Simulation summary

Within DFT (PBEsol), the lutetium chromium carbide Lu$_2$Cr$_2$C$_3$ (C2/m) (+1.6% biaxial strain parallel to (100), zero out-of-plane strain) (remark: doubtful: the average over energy may be far from the value at the Fermi level itself, and can even change the other way) is found to have a density of states within about 0.2 eV of the Fermi level of 0.615 states/eV per atom.

Within MACE-MPA-0 (machine-learned potential), AsC$_2$SeTi$_4$ (P$\bar{6}$m2) is found to have an elastic constant C44 of 125.2 GPa, a Poisson's ratio (Hill average) of 0.237, a longitudinal speed of sound in a polycrystal of 7.377 km/s, a transverse speed of sound in a polycrystal of 4.333 km/s and an elastic Debye temperature of 602.8 K.

Within PET-OMAD-S (machine-learned potential), CSi$_5$Sn$_4$ (R3m) (+1% biaxial strain parallel to (11$\bar{2}$0), zero out-of-plane strain) is found to have an energy relative to the unstrained cell of 2.481 meV/atom and a mean in-plane stress, positive in tension of 1.654 GPa.

Within SevenNet-0 (machine-learned potential), AsSb (C2/m) is found to have a shear modulus (Hill average) of 13.51 GPa, a Young's modulus (Hill average) of 35.05 GPa, a Poisson's ratio (Hill average) of 0.297, a longitudinal speed of sound in a polycrystal of 2.795 km/s, a transverse speed of sound in a polycrystal of 1.502 km/s and an elastic Debye temperature of 165.9 K.

Within DFT (PBEsol), Ca3Ti2O7 (I4/mmm) is found to have a calculated band gap of 1.9 eV. When Ca3Ti2O7 (Cmc21) is measured, the band gap is 3.94 eV (single crystal, 300 K, optical absorption).

intermetallic Ni$_2$Pd$_8$Ga (C2/m) (FM state) was studied in DFT (PBEsol), where its volume equals 14 Å³ per atom.

intermetallic Zr$_3$MoCo$_2$Cu$_2$ (P4mm) was studied in OFR2, where its density of states within about 0.2 eV of the Fermi level equals 0.663 states/eV per atom.

Within revTPSS, pyrite-type iridium dioxide is found to have a density of states within about 0.4 eV of the Fermi level of 0.624 states/eV per atom.

Within DFT (PBEsol), the rubidium potassium silver antimonide Rb$_2$KAg$_3$Sb$_2$ (R$\bar{3}$m) is found to have an energy of formation of -0.3 eV per atom.

Within rVV10, intermetallic MnFe$_4$Co$_2$Ni (I4/mmm) is found to have a net moment of 2.1 μB per atom.

Within r²SCAN+D3(BJ), Mo3PtS7Te (Pm) is found to have a lattice constant a of 5.650 Å, a lattice constant b of 3.316 Å, a lattice constant c of 12.75 Å, a density of 5.838 g/cm³, a mean distance to the nearest neighbour of 2.402 Å and a β of the conventional cell of 95.89 °.

Sb$_4$Te$_3$ (R$\bar{3}$m) (-4.5% strain applied along the [11$\bar{2}$0] axis) was studied in hybrid DFT (HSE06), where its energy relative to the unstrained cell equals 12.20 meV/atom and its uniaxial stress, positive in tension equals -2.630 GPa.

PtS$_2$SnTe$_2$ (Imm2) (-2% strain applied along the [010] axis) was studied in PET-OMAD-S (machine-learned potential), where its volume equals 25 Å³ per atom.

Within HSE06+BSE, the sodium chromium hydride Na$_3$CrH$_6$ (C2/m) (-0.5% biaxial strain parallel to (001)) is found to have a binding energy of the lowest direct exciton of 2.679 eV, an energy of the lowest bright exciton of 3.832 eV and an onset of strong absorption (10 per μm) of 3.712 eV.

Within TPSS, β-oxygen (O) is found to have a largest spin moment on one atom of 0.801 μB.

Within DFT (PBEsol), the lanthanum bismuth telluride La$_4$Bi$_3$Te (P2/c) is found to have a density of states within about 0.4 eV of the Fermi level of 0.364 states/eV per atom, a shear modulus (Hill average) of 29.18 GPa, a Young's modulus (Hill average) of 74.39 GPa, a highest zone-centre vibration of the computed cell of 132.3 cm⁻¹, an energy relative to the I4/mmm order of 2.034 meV/atom and a Poisson's ratio (Hill average) of 0.275.